RbK3O2 (P-4m2) by DFT-HSE06 → theoretical least direct gap 3.00 eV, theoretical band gap with spin-orbit coupling 2.92 eV
trigonal BiO6ScTe (P-31c, #163) by DFT-HSE06 → theoretical least direct gap 3.47 eV, theoretical band gap with spin-orbit coupling 3.10 eV, theoretical least direct gap with spin-orbit coupling 3.10 eV
triclinic C17H23NO4 (P1, #1) by DFT-HSE06 → theoretical least direct gap 5.30 eV, theoretical band gap with spin-orbit coupling 5.18 eV
monoclinic BiKP2Se6 (P21, #4) by DFT-HSE06 → theoretical least direct gap 2.64 eV, theoretical band gap with spin-orbit coupling 1.79 eV, theoretical least direct gap with spin-orbit coupling 1.88 eV
monoclinic CrGa2InS6 (C2/c, #15) by DFT-HSE06 → theoretical least direct gap 2.08 eV
monoclinic O3V2 by GW (G0W0 from HSE06) → theoretical least direct gap 2.32 eV, theoretical band gap with spin-orbit coupling 2.25 eV, quasiparticle weight at valence top 0.74, quasiparticle weight at conduction bottom 0.75 [experiment: band gap = 0.75 eV (monoclinic, antiferromagnetic insulator, single crystal, optical conductivity), band gap = 0.6 eV (at an unstated temperature)]
rhombohedral Cl6InKPb2 (R3, #146) by DFT-HSE06 → theoretical least direct gap 3.63 eV, theoretical band gap with spin-orbit coupling 2.91 eV, theoretical least direct gap with spin-orbit coupling 3.18 eV
orthorhombic BiDy3O7 (Cmcm, #63) by DFT-HSE06 (remark: 4f levels left out) → theoretical least direct gap 3.02 eV, theoretical band gap with spin-orbit coupling 2.76 eV, theoretical least direct gap with spin-orbit coupling 3.04 eV
orthorhombic O2Si (Cmce, #64) by DFT-HSE06 → theoretical least direct gap 7.18 eV, theoretical band gap with spin-orbit coupling 7.18 eV [experiment: O2Si (P42/mnm): optical gap = 8.75 eV (single crystal, 290 K, optical absorption threshold); O2Si (phase not stated): band gap = 9.0 eV (300 K)]
trigonal AcCl6KMn (P-31c, #163) by r2SCAN+U+rVV10 → theoretical least direct gap 4.82 eV, theoretical band gap with spin-orbit coupling 4.80 eV
CsNi(SCN)3 (P21/c) by DFT-r2SCAN → theoretical least direct gap 1.87 eV
Ba3PrInS6 (R-3c) by DFT-HSE06 (remark: 4f levels left out) → theoretical least direct gap 3.41 eV
rhombohedral Cl8Na3SnTl3 (R-3m, #166) by DFT-HSE06 → theoretical least direct gap 3.60 eV, theoretical band gap with spin-orbit coupling 3.01 eV, theoretical least direct gap with spin-orbit coupling 3.46 eV
monoclinic BaCr2O8Y (C2, #5) by DFT-HSE06 → theoretical least direct gap 1.79 eV
cubic CeEuF6 (Fm-3m, #225) by DFT-HSE06 → theoretical least direct gap 0.11 eV
rhombohedral F6NaSn2Tl (R3, #146) by DFT-HSE06 → theoretical least direct gap 4.56 eV, theoretical band gap with spin-orbit coupling 3.92 eV, theoretical least direct gap with spin-orbit coupling 4.34 eV